DFT results

Within HSE06, GeSn2 (space group P3m1) (under uniaxial strain of +1.5% in the [0001] direction) is found to have a volume of 31.3 Å³/atom.
wurtzite zinc oxide (-3% (10-10) biaxial strain) was studied in DD-PBE0, where its calculated smallest direct gap equals 2.962 eV. Experimentally, unstrained ZnO (wurtzite, P63mc) has a band gap of 3.37 eV (bulk).
Mo4W3Ta (space group Pmm2) was studied in r2SCAN, where its lattice constant a equals 5.032 Å, its lattice constant b equals 5.078 Å, its lattice constant c equals 5.088 Å, its density equals 14.26 g/cm³ and its mean distance to the nearest neighbour equals 2.601 Å.
Within PBEsol, Cu6Y2B (space group Fm-3m) is found to have a calculated band gap of 0.00 eV.
V4CP2N (space group P-3m1) was studied in LDA+SOC, where its density of states within about 0.2 eV of the Fermi level equals 0.594 states/eV per atom.
Within r2SCAN+SOC, Zn2FePd3 (space group P4/mmm) is found to have a density of states within about 0.2 eV of the Fermi level of 0.467 states/eV per atom, a largest spin moment on one atom of 3.334 μB and a largest orbital moment on one atom, in size of 0.071 μB.
W2MoB6 (space group R-3m) was studied in WC (remark: doubtful: it includes the strain energy of another functional's geometry), where its energy of mixing from MoB2 and WB2 in the P6/mmm structure equals -7.359 meV/atom.
Sn2Ru6Zr3Ge (space group Immm) was studied in r2SCAN-L, where its volume equals 16.4 Å³/atom.
Cu2AgKBr4 (space group I222) was studied in optB88-vdW, where its hole mass (harmonic mean over directions) equals 1.144 m_e.
ordered Ba0.5Sr0.5In2S2Se2 (space group C222) (under 4 GPa pressure) was studied in PET-OMAD-S (machine-learned potential) (remark: without LO-TO splitting), where its highest zone-center phonon frequency equals 357 cm-1.
Within HSE06, Bi2O2Se (space group I4/mmm) (-1.5% biaxial strain in the (110) plane) is found to have a volume of 18.0 Å³/atom. When unstrained Bi2O2Se (I4/mmm) is measured, the volume is 18.49 Å³/atom (diffraction).
Nb5In (space group P4/mmm) was studied in r2SCAN+D3(BJ)-ATM, where its density of states within about 0.2 eV of the Fermi level equals 0.754 states/eV per atom.
Within HSE06, MnGe4 (space group Im-3m) is found to have a density of states within about 0.2 eV of the Fermi level of 0.334 states/eV per atom, a spin polarisation near the Fermi level of 20.18 % and a largest spin moment on one atom of 3.651 μB.
LiSrO2 (space group P4/mmm) was studied in HSE06 (remark: doubtful: it includes the strain energy of another functional's geometry), where its formation energy equals -1.70 eV/atom.
CuAg (space group P-3m1) was studied in PBEsol+SOC (remark: doubtful: it includes the strain energy of another functional's geometry), where its formation energy equals 0.11 eV/atom.
Ge2Sn3S4Se6 (space group P3m1) was studied in r2SCAN+D3(BJ), where its calculated smallest direct gap equals 0.662 eV.
Within r2SCAN, SnPbK2As2 (space group P3m1) is found to have a mean electron effective mass of 0.14 m_e.
Al2GaAs3 (space group C222) was studied in HSE06, where its calculated band gap equals 2.11 eV.
Zn3Ag3Au3ZrHf2 (space group Imm2) was studied in r2SCAN, where its density equals 12.38 g/cm³, its mean distance to the nearest neighbour equals 2.817 Å, its lattice constant a equals 4.614 Å, its lattice constant b equals 13.85 Å, its lattice constant c equals 6.545 Å and its mean distance from Hf to its 8 nearest neighbours equals 2.818 Å.
ordered Mg0.5Cd0.25Zn0.25Te (space group Cm) (under uniaxial strain of +1.5% in the [010] direction) was studied in PET-OMat-S (machine-learned potential), where its volume equals 33.9 Å³/atom.
ordered Mg0.2Zn0.8S0.6Te0.4 (space group Imm2) (+2% axial strain along [100] at fixed cross-section) was studied in HSE06, where its calculated smallest direct gap equals 2.101 eV.
ordered Zr0.5Ti0.5Te2 (space group C2/m) (under uniaxial strain of -1.2% in the [100] direction) was studied in rVV10, where its volume equals 29.5 Å³/atom.
TlKS5 (space group Cm) was studied in LDA, where its mean electron effective mass equals 0.67 m_e.
RhPt2Sn (space group P4/mmm) (-1.2% uniaxial strain along [110]) was studied in r2SCAN, where its lattice constant a equals 3.931 Å, its lattice constant c equals 4.081 Å, its density equals 16.11 g/cm³, its mean distance to the nearest neighbour equals 2.760 Å, its shortest distance from Pt to its first shell of neighbours equals 2.760 Å and its longest distance from Pt to its first shell of neighbours equals 2.833 Å.